Formula; Space group; Theory; Shear modulus of a randomly oriented polycrystal [GPa]; Polycrystalline elastic modulus E [GPa]; Isotropic transverse contraction ratio; C11 [GPa]; C12 [GPa]; C13 [GPa]; experiment
face-centered cubic strontium; -; vdW-DF3-opt2; 7.39; 18.6; 0.258; 15.7; 11.4; 11.4; shear modulus = 6.08 GPa (fcc, 298 K, annealed), Young's modulus = 16 GPa (fcc), Poisson's ratio = 0.28 (fcc, polycrystal, derived from measured elastic moduli), C11 = 17 GPa (from measured phonon spectra), C12 = 12.04 GPa (from measured phonon spectra)
titanite (calcium titanium silicate); #15; PBE0; 79.1; 199; 0.257; 199; 81.2; 66.1; -
cubic perovskite europium titanate; -; HSE06+D3; 130; 323; 0.241; 393; 116; 116; Young's modulus = 280 GPa (from the resonant ultrasound elastic moduli of Li et al.), C11 = 307.2 GPa (cubic perovskite, single crystal, 288 K, resonant ultrasound spectroscopy), C12 = 107.1 GPa (at 288 K, by resonant ultrasound spectroscopy, on a single crystal)
calcite-type magnesium carbonate; -; r2SCANh; 73.3; 182; 0.245; 274; 77.6; 61.6; shear modulus = 67.93 GPa (calcite type, 298 K, Hill average of single-crystal stiffnesses, ultrasonic pulse), Young's modulus = 169.7 GPa (magnesite), Poisson's ratio = 0.247 (magnesite), C11 = 259 GPa (ultrasonic), C12 = 82.9 GPa (Brillouin spectroscopy), C13 = 58.8 GPa (ultrasonic)
zinc-blende CdTe; F-43m; B3LYP; 14.9; 39.0; 0.309; 46.6; 27.9; 27.9; shear modulus = 14.2 GPa, Young's modulus = 38.4 GPa, Poisson's ratio = 0.4, C11 = 53.3 GPa (cubic, single crystal, 300 K, ultrasonic or resonance frequency), C12 = 37.4 GPa (293 K)
α-chromium; -; revPBE; 122; 288; 0.182; 386; 33.2; 33.2; shear modulus = 115.5 GPa (293 K), Young's modulus = 279 GPa (293 K), Poisson's ratio = 0.21 (293 K), C11 = 339.8 GPa (bcc, 298 K), C12 = 66 GPa (single crystal)
cubic AlZr3; #221; rVV10; 55.8; 141; 0.267; 148; 77.7; 77.7; Young's modulus = 135 GPa (L1_2)
monoclinic lanthanum calcium oxyborate; #8; revTPSS; 39.0; 103; 0.321; 150; 64.0; 78.6; -
diamond (carbon); -; r2SCAN+rVV10; 550; 1175; 0.0686; 1114; 124; 124; shear modulus = 535.7 GPa (diamond), Young's modulus = 1000 GPa (diamond, 298 K), Poisson's ratio = 0.07 (diamond, indenter), C11 = 1076 GPa (diamond, single crystal, 293 K, ultrasonic), C12 = 125 GPa (cubic, single crystal)
beta-silver iodide; -; LAK; 5.35; 15.0; 0.405; 33.7; 24.1; 21.0; shear modulus = 4.39 GPa (wurtzite, 298 K, Hill average of measured single-crystal constants, ultrasonic pulse), Young's modulus = 12 GPa (β), Poisson's ratio = 0.4 (β), C11 = 29.3 GPa (295 K), C12 = 21.3 GPa (295 K), C13 = 19.6 GPa (wurtzite, 298 K)
alpha-hafnium; -; SCAN; 54.0; 140; 0.294; 186; 74.1; 74.7; shear modulus = 54.7 GPa (298 K, ultrasonic interferometry), Young's modulus = 138 GPa (hcp), Poisson's ratio = 0.26 (hcp, 298 K), C11 = 181.1 GPa (single crystal, 300 K), C12 = 77.2 GPa (α, hcp, single crystal, 298 K, adiabatic), C13 = 66.1 GPa (α, hcp, single crystal, 298 K, adiabatic)
chalcopyrite zinc germanium arsenide; -; optB88-vdW; 36.9; 91.9; 0.245; 93.8; 43.2; 43.6; -